Simulation summary

- crednerite (CuMnO₂): revTPSS spin moment of Mn 3.14 μB [measured: ordered moment = 3.03 μB (for Mn, roughly, at 4 K, by neutron diffraction, on a powder)]
- MnSO4 (Cmcm): r2SCAN+D3 (remark: D3 may have made this false) spin moment of Mn 4.19 μB [measured: ordered moment = 4.8 μB (orthorhombic, for Mn, 4.2 K)]
- spinel MnFe₂O₄ (Fd3̄m, #227): optB88-vdW spin moment of Mn 3.03 μB, spin moment of Fe 3.58 μB [measured: ordered moment = 4.6 μB (spinel, powder, for Mn, 4.2 K, mean over tetrahedral A site, about 81% Mn, rest Fe, neutron diffraction), ordered moment = 4.6 μB (spinel, for Fe, 4.2 K, octahedral B site, neutron diffraction)]
- beta-MnS: HSE06+D3 spin moment of Mn 4.24 μB [measured: ordered moment = 5 μB (β, zinc blende, for Mn)]
- wolframite-type MnMoO₄ (P2/c, #13): DFT-PBE spin moment of Mn 3.78 μB
- Mn₂Mo₃O₈ (P6₃mc, #186): revPBE+D3 (remark: D3 may have made this false) spin moment of Mn 3.89 μB, spin moment of Mo 0.01 μB [measured: ordered moment = 4.2 μB (for Mn, 2 K, neutron powder diffraction)]
- NaMnF₃ (Pnma, #62): PBE0 spin moment of Mn 4.26 μB
- AlB2-type MnB₂: r2SCAN+rVV10 spin moment of Mn 2.88 μB [measured: ordered moment = 2.6 μB (powder, for Mn, neutron diffraction)]
- pyrite-type MnSe₂: revTPSS spin moment of Mn 4.08 μB [measured: ordered moment = 5 μB (pyrite, for Mn)]
- MnGeP2 (I-42d): B3LYP spin moment of Mn 4.16 μB
- MnBr₂ (P3̄m1, #164): DFT-r2SCAN spin moment of Mn 4.52 μB [measured: ordered moment = 5 μB (CdI2 type, for Mn)]
- Na2MnGe2Se6 (I4/mcm): RPBE spin moment of Mn 4.22 μB
- MnNi (P4/mmm, #123): r2SCAN+rVV10 spin moment of Mn 3.76 μB, spin moment of Ni 1.02 μB [measured: MnNi (CuAu (L1_0) type, P4/mmm): ordered moment = 4 μB (for Mn, 77 K, neutron diffraction)]
- marokite (CaMn₂O₄): revPBE spin moment of Mn 3.05 μB [measured: ordered moment = 3.6 μB (orthorhombic, for Mn, 4.2 K)]
- monoclinic BiMnO₃ (C2/c, #15): r2SCANh spin moment of Mn 3.36 μB [measured: BiMnO3 (monoclinic perovskite, C2): ordered moment = 3.2 μB (for Mn, 20 K, neutron powder diffraction)]
- cubic Cs₂KMnF₆: r2SCAN+D4 spin moment of Mn 3.26 μB
- Mn₅Si₃O₁₂ (Ia3̄d, #230): HSE06+D3 (remark: D3 may have made this false) spin moment of Mn 4.39 μB
- Heusler Ru₂MnGa (Fm3̄m, #225): vdW-DF-cx spin moment of Mn 2.53 μB
- MnPt (P4/mmm): r2SCAN+D4 spin moment of Mn 4.02 μB [measured: ordered moment = 4.3 μB (for Mn, atomically ordered)]
- HoMnO₃ (P6₃cm, #185): LAK (remark: 4f moments left out) spin moment of Mn 3.24 μB [measured: ordered moment = 3.5 μB (hexagonal, for Mn, 4.2 K)]
- rock salt MnO (Fm3̄m, #225): rev-vdW-DF2 spin moment of Mn 4.01 μB [measured: ordered moment = 5 μB (for Mn, neutron diffraction)]
- L12-ordered Mn₃Ir: HSEsol spin moment of Mn 4.17 μB [measured: ordered moment = 2.6 μB (L12 (AuCu3 type), for Mn)]
- h-YMnO₃ (P6₃cm, #185): PBE+D3 spin moment of Mn 3.04 μB [measured: ordered moment = 2.9 μB (hexagonal, for Mn, 30 K, neutron powder diffraction)]
- Mn₂ZnAs₂ (P3̄m1, #164): MS2 spin moment of Mn 3.70 μB